Calculated properties

When Al (aluminium) (Im-3m) (under 2.5 GPa) is calculated with DFT (LDA), the volume is 15.8 Å^3/atom. Measurements on Al (Fm-3m) at ambient pressure find a volume of 16.41 Å³/atom (diffraction).
We ran vdW-DF-cx on Zn2CdS2Se (R3m) and found that its volume is 22.7 Å^3/atom.
We ran r2SCAN+rVV10 on Sn4PdNiRu2Ta4 (I-4) and found that its volume is 19.0 Å^3/atom.
When CaRh3Ga2 (P6/mmm) is calculated with DFT-r2SCAN, the volume is 17.1 Å^3/atom.
We ran DFT-PBEsol on SnCdAg2SSe3 (Aem2) and found that its volume is 26.4 Å^3/atom.
We ran SevenNet-0 (machine-learned potential) on Mg2SiO4 (dimagnesium silicate) (Cmc21) and found that its volume is 9.0 Å^3/atom. When Mg2SiO4 (Pnma) is measured, the volume is 10.37 Å³/atom (diffraction).
We ran PET-OMAD-S (machine-learned potential) on PdLa4O7 (C2/m) (+1% [001] uniaxial strain) and found that its volume is 15.3 Å^3/atom. When unstrained PdLa4O7 (C2/m) is measured, the volume is 15.51 Å³/atom (diffraction).
We ran SevenNet-0 (machine-learned potential) on Cr4ZrSe8 (P-3m1) (+1.5% biaxial strain in the (0001) plane) and found that its volume is 21.8 Å^3/atom.
When HgCa2O2I2 (C2/m) is calculated with MACE-MPA-0+D3(BJ) (machine-learned potential), the volume is 23.3 Å^3/atom.
When Fe3C (P6322) (-0.75% biaxial strain in the (0001) plane) is calculated with DFT-PBEsol, the volume is 9.6 Å^3/atom. When unstrained Fe3C (Pnma) is measured, the volume is 9.67 Å³/atom (80 K, diffraction).
When CdCuAgSiS4 (I-4) is calculated with DFT-PBEsol, the volume is 20.0 Å^3/atom.
When PtSeO4 (Cmcm) is calculated with DFT-PBEsol, the volume is 11.7 Å^3/atom.
When MnAgNaTe2 (Cm) (under 0.5 GPa) is calculated with DFT-r2SCAN, the volume is 27.1 Å^3/atom.
We ran PBEsol+D3(BJ) on Li5NI2 (Immm) and found that its volume is 19.0 Å^3/atom.
When rock-salt zinc telluride is calculated with DFT-HSE06, the volume is 23.6 Å^3/atom. As measured, ZnTe (F-43m) has a volume of 28.08 Å³/atom (diffraction).
We ran DFT-PBEsol on Ta3N5 (Cmcm) and found that its volume is 12.7 Å^3/atom. Measurements on it find a volume of 12.82 Å³/atom (diffraction).